Computed values

As measured, BaO (Fm-3m) has a cohesive energy of 5.09 eV per atom and a density of 5.992 g/cm³ (rock salt, 298 K, X-ray density). DFT (r2SCAN) gives rocksalt BaO a formation energy relative to the convex hull of 0.0 meV per atom, a cohesive energy of the solid of 5.20 eV/atom and a mass density of 5.98 g/cm3. DFT (r2SCAN) predicts that a defect pair of a Be substitutional on Ga and a S substitutional on N in gallium nitride GaN has a lowest energy found at a separation of 3.23 Å relative to the nearest-neighbor pair (charge state 0) of 0.83 eV, a lowest energy found at a separation of 3.73 Å relative to the nearest-neighbor pair (charge state 0) of 0.80 eV, a lowest energy found at a separation of 3.74 Å relative to the nearest-neighbor pair (charge state 0) of 0.78 eV and a lowest energy found at a separation of 4.54 Å relative to the nearest-neighbor pair (charge state 0) of 0.74 eV. DFT (r2SCAN) predicts that a defect pair of a Si substitutional on Ga and an In vacancy defect in CuAu-I ordered InGaAs2 (alloy with ordered site occupancy) (remark: Si_Ga–v_In(-1) can rearrange into a lower defect; Si_Ga–v_In can rearrange into a lower defect) has an acceptor ionization energy (−/0) of 0.08 eV. r2SCAN+rVV10 gives the tetragonal magnesium gold gallium selenide Mg2AuGaSe4(001) surface (I-42m) (terminated by a half layer of Mg over 2 Se, from the bulk band edges) an E_vac − E_VBM of 6.5 eV. DFT (r2SCAN) gives the tetragonal lanthanum ruthenium germanide LaRuGe3(100) surface (I4mm) (terminated by LaRuGe3 over LaRuGe3) a mean of the two principal surface stresses (tension positive) of 2.1 N/m. r2SCAN with HSE06 band edges gives a P substitutional on Se in cubic bismuth iridium selenide BiIrSe (P213) (at the chemical potential limit most favorable to the defect) a defect formation energy of the 0 charge state for EF at the valence band edge of 1.41 eV and a defect formation energy of the -1 charge state for EF at the valence band edge of 1.41 eV. hybrid DFT (HSE06) predicts that the (110) surface of luzonite-type InGa3P4 (P-43m) (ending in InGaP2 over P, from the bulk band edges) has an E_vac − E_VBM of 5.6 eV. DFT (r2SCAN) gives the orthorhombic titanium ruthenium oxide TiRuO4(100) surface (Cmmm) (terminated by O over TiRuO2) a mean of the two principal surface stresses (tension positive) of 1.1 N/m. DFT (r2SCAN) predicts that the (01-12) surface of Mg2B (R3m) (ending in half a plane of Mg over Mg and, on the other side, ending in half a plane of Mg over B) has a mean E_surf of 1.14 J m-2 and a tensile surface stress averaged over both faces and all in-plane directions of 1.0 N/m. r2SCAN with HSE06 band edges predicts that O vacancy in Mg2Al4Si5O18 (Cccm) (site 16m at 0.08 0.06 0.15, in the growth that favours it most) has an energy of defect formation with the Fermi level at the gap centre of 1.76 eV. DFT (r2SCAN) gives the tetragonal Ba3SiO5(101) surface (I4/mcm) (terminated by a half layer of O over O and Ba) a filled surface-state position with respect to the VB maximum of 0.10 eV, a bulk CBM minus lowest unoccupied surface-state energy of 0.93 eV and a mean of the two principal surface stresses (tension positive) of 0.4 N/m. HSE06 on a learned potential's paths predicts that Zn vacancy diffusion in β-NaFeO2-type ZnGeN2 (ion charge: 2, path: the easiest) has a migration energy of 1.25 eV. DFT (r2SCAN) gives the monoclinic strontium oxide SrO2(110) surface (C2/c) (terminated by O over Sr) a calculated band gap at the surface of 0.00 eV. r2SCAN with HSE06 band edges gives interstitial Cl in antiperovskite Na3OCl a (−/+) thermodynamic transition level above the valence band edge of 0.86 eV and a (−/+) thermodynamic transition level below the conduction band edge of 2.72 eV. r2SCAN with HSE06 band edges gives a N substitutional on Se in rhombohedral cadmium zinc selenide CdZn4Se5 (R3m) (lattice site 3a (0 0 0.64), growth environment most favourable for its incorporation) (remark: further charges may be stable) a defect formation energy of the +1 charge state for EF at the valence band edge of 3.06 eV, a defect formation energy of the 0 charge state for EF at the valence band edge of 2.48 eV and a defect formation energy of the -1 charge state for EF at the valence band edge of 2.97 eV. When CuInSe2 (I-42d) is measured, the volume is 24.29 Å³/atom (diffraction). DFT (r2SCAN) predicts that chalcopyrite CuInSe2 (I-42d) has a volume of 25 A^3/atom. DFT (r2SCAN) predicts that the (100) surface of ZrRuP (Pnma) (ending in Zr over Ru) has an outward relaxation of surface Zr atoms relative to the slab center of -0.23 Å. r2SCAN+rVV10 with HSE06 band edges gives a Sb-on-Ca antisite in monoclinic CaAgSbTe3 (P21/m) a PL FWHM (300 K, hole capture, initial charge 0) of 0.23 eV. r2SCAN with HSE06 band edges predicts that a Li substitutional on Mg in inverse spinel MgGa2O4 (P4122) has an emission bandwidth at 300 K for electron capture by a center of charge 0 of 0.70 eV. r2SCAN+rVV10 with HSE06 band edges predicts that a N substitutional on Te in trigonal mercury cadmium telluride HgCdTe2 (P3m1) (lattice site 1a (0 0 0.37), growth environment most favourable for its incorporation) has an energy of defect formation with the Fermi level at the gap centre of 3.76 eV. DFT (r2SCAN) gives the hexagonal intermetallic Sc3Ni2RhSn3(10-10) surface (P-62m) (terminated by a half layer of ScRhSn over Sn) an outward relaxation of surface Sc atoms relative to the slab center of -0.40 Å, an outward relaxation of surface Sn atoms relative to the slab center of 0.30 Å and an outward relaxation of surface Rh atoms relative to the slab center of -0.20 Å. r2SCAN+rVV10 with HSE06 band edges gives N on S's site in ScInS3 (Cmc21) (site 4a at 0 0.39 0.68) (remark: further charges may be stable) an acceptor ionization energy (−/0) of 0.31 eV and a (−/0) thermodynamic transition level below the conduction band edge of 2.37 eV. DFT (r2SCAN) gives the tetragonal Ba9Ge4O(001) surface (I4/m) (terminated by Ba9Ge4O over Ba9Ge4O, from the bulk band edges) an E_vac − E_VBM of 2.5 eV. DFT (r2SCAN) gives the CrB-type SrGe(001) surface (Cmcm) (terminated by SrGe over SrGe) an outward relaxation of surface Sr atoms relative to the slab center of 0.24 Å and an outward relaxation of surface Ge atoms relative to the slab center of -0.02 Å.